Computed values

According to SevenNet-0 (machine-learned potential), monoclinic CoFe2Mn (C2/m) (remark: doubtful: it relaxed to a cell whose proportions differ from the given one's by over 8%) has a volume of 11.0 Å3/atom. At the DFT-PBEsol level, alpha-Ge3N4 ((10-10) plane strained biaxially by +2%, remaining dimensions unchanged) shows an electron band mass of 0.23 m_0. According to DFT-PBE, rock-salt LaS has a density of electronic states g(E) within roughly 0.2 eV on either side of the Fermi level of 0.580 states/eV per atom and a mean Fermi velocity ⟨v_F⟩ of 6.883 10⁵ m/s. According to PBE+U, tetragonal CsF12Mn2Na3 (P-4m2) has a volume of 15.6 Å3/atom. At the DFT-PBEsol level, orthorhombic O13P2Pb4Sn2 (Imm2) shows an E_f of -1.60 eV atom⁻¹. According to MS2, monoclinic HfNbO8V2 (C2/m) (ferromagnetic (110) planes stacked antiferromagnetically) has a maximum atom-resolved spin moment of 1.616 Bohr magnetons. According to DFT-r2SCAN, Ge3HfSn2O9 (P4mm) (remark: doubtful: it includes the strain energy of another functional's geometry) has an E_f of -1.62 eV atom⁻¹. According to DFT-PBE, a free-standing 2D crystal of CaCdCl4 (uniaxial strain of +1.5% in the sheet plane, transverse to the shortest primitive vector) has a unit-cell edge length a of 3.993 angstrom, a b of 7.010 angstrom, an avg. NN distance r_NN of 2.697 angstrom, an out-of-plane distance between the outermost atoms of 2.864 angstrom, a minimum first-shell coordination distance d_min of Cl of 2.685 angstrom and a maximum first-shell bond length around chlorine of 2.791 angstrom. According to DFT-PBEsol, tetragonal AgCo2 (I4/mmm) (biaxial ε_∥ = -2.4%, (001) plane) has a density of electronic states g(E) within roughly 0.2 eV on either side of the Fermi level of 0.834 states/eV per atom, a mean Fermi velocity ⟨v_F⟩ of 3.648 10⁵ m/s, a spin polarization near E_F of -58.85 %, a maximum atom-resolved spin moment of 1.575 Bohr magnetons, a strain energy E_s of 7.168 meV per atom and a mean in-plane stress σ_∥ (positive = tensile) of -4.062 GPa. According to DFT-r2SCAN, monoclinic Cu3Ni3Sn2 (Pm) (under uniaxial strain of -1% in the [100] direction) has a density of electronic states g(E) within roughly 0.2 eV on either side of the Fermi level of 0.463 states/eV per atom, a strain energy E_s of 0.477 meV per atom and a tension-positive uniaxial stress of -1.191 GPa. According to DFT-PBEsol, orthorhombic HfNbO4 (Cmmm) (pressurized to 8 GPa) has a density of electronic states g(E) within roughly 0.2 eV on either side of the Fermi level of 0.457 states/eV per atom. According to PET-OMAD-S (machine-learned potential), chalcopyrite AgAlTe2 has a volume of 30.0 Å3/atom. Experimentally, AgAlTe2 (I-42d) has a volume of 29.31 Å³/atom (diffraction).